crystal, symmetry, case, method, remark, result, observed
Al8Fe4Ca, "I4/mmm, No. 139", -, r2SCAN, -, formation energy -0.30 eV per atom, -
BaCo2Ge2, I4/mmm, -, r2SCAN, -, density 6.59 g/cm³; energy above competing phases 53 meV/atom; cohesive energy 4.18 eV/atom; states at Fermi level 0.29 per eV per atom, -
Pb3H2S3Br2, "Cm, No. 8", -, HSE06, -, calculated least direct gap 1.51 eV, -
Fe5CoP3, Amm2, -, r2SCAN, -, volume 10.9 Å³ per atom, -
CrHgF5, "C2/c, No. 15", -, r2SCAN+U, -, magnetic moment 0.00 μB per atom, -
OsKO4Cl, "F-43m, No. 216", -, r2SCAN+rVV10, -, magnetic moment 0.00 μB per atom, -
NbLi2NaO4, "I-42m, No. 121", -, HSE06, -, formation energy -2.40 eV per atom, -
Fe2YB2, "I4/mmm, No. 139", compare: mixture, LDA, -, volume in LDA 11.54 Å³ per atom; formation energy in LDA -0.490 eV per atom; largest moment on an atom in LDA 0.43 μB, -
PuRu2, Fd-3m, -, PBE, -, density 13.98 g/cm³; energy above competing phases 7 meV/atom; cohesive energy 5.73 eV/atom; states at Fermi level 3.09 per eV per atom, "density 14.06 g/cm³ (Cu2Mg type, from X-ray cell)"
K3CsB12H32, "Pmm2, No. 25", -, G0W0 with spin-orbit coupling, -, calculated band gap 8.76 eV, -
Mn4Fe4N, I4/mmm, -, r2SCAN, -, magnetic moment 0.00 μB per atom, -
EuB2O3F2, "P321, No. 150", -, r2SCAN, the magnetic order is undecided, magnetic moment 0.88 μB per atom, -
Mo2AlKO8, "P-3m1, No. 164", -, r2SCAN, -, shear modulus 31 GPa; Young's modulus 75 GPa, -
half-Heusler NiZrGe, -, -, PBE, -, density 7.22 g/cm³; cohesive energy 5.69 eV/atom, -
Fe4Sr2Ba2O11, "P4/mmm, No. 123", -, r2SCAN, -, density 5.91 g/cm³; cohesive energy 5.32 eV/atom; states at Fermi level 0.092 per eV per atom, -
AuLiF4, "I4/mcm, No. 140", -, r2SCAN, -, density 6.32 g/cm³; energy above competing phases 50 meV/atom; cohesive energy 3.29 eV/atom, -
CsLi2P, R-3m, -, r2SCAN, -, volume 25.6 Å³ per atom, -
Ga3ZnNiGd, "Cmcm, No. 63", -, r2SCAN+rVV10, -, volume 16.5 Å³ per atom, -
LaIrC2, Cc, -, r2SCAN, -, density 9.68 g/cm³; cohesive energy 6.99 eV/atom; states at Fermi level 0.15 per eV per atom, -
Cs2MnTiBr6, P4/mmm, -, r2SCAN+U+rVV10, -, largest atomic moment 4.53 μB; magnetisation 0.00 T; lead of parallel spins over the best other order -18 meV per magnetic atom, -
VLi2Cl4, "Imma, No. 74", -, PBE, -, volume 20.3 Å³ per atom, -
La3Sr4Te4Cl6, "R-3m, No. 166", -, r2SCAN, -, bulk modulus 43 GPa, -
UTiB4, P6/mmm, -, r2SCAN, the magnetic order is undecided, magnetic moment 0.18 μB per atom, -
Sn2K2S5, "C2/c, No. 15", -, PBE, -, density 3.14 g/cm³; energy above competing phases -18 meV/atom; cohesive energy 3.37 eV/atom, "density 3.35 g/cm³ (monoclinic, X-ray)"
SrK2P4O12, "I-4, No. 82", -, PBE, -, volume 15.8 Å³ per atom, volume 14.83 Å³/atom (diffraction)
Sn2Au3K, "C2/m, No. 12", -, r2SCAN, -, formation energy -0.26 eV per atom, -
Ru2Na3P2, "I4/mmm, No. 139", -, r2SCAN, -, formation energy -0.54 eV per atom, -
NaLiBe2N2, Aea2, compare: mixture, LDA against the same mixture, -, energy in LDA above the mixture of its competing phases 34 meV per atom, -
Ta3Co2B4, C2/m, -, PBE, -, formation energy -0.64 eV per atom, -
CuLi3SbO5, "P-1, No. 2", -, PBEsol, -, magnetic moment 0.00 μB per atom, -
La3Mn2As2F7, C2/m, -, r2SCAN+U, -, density 4.67 g/cm³; energy above competing phases -9 meV/atom, -
BaC2N2, "Pnma, No. 62", -, r2SCAN, -, calculated band gap 5.33 eV, -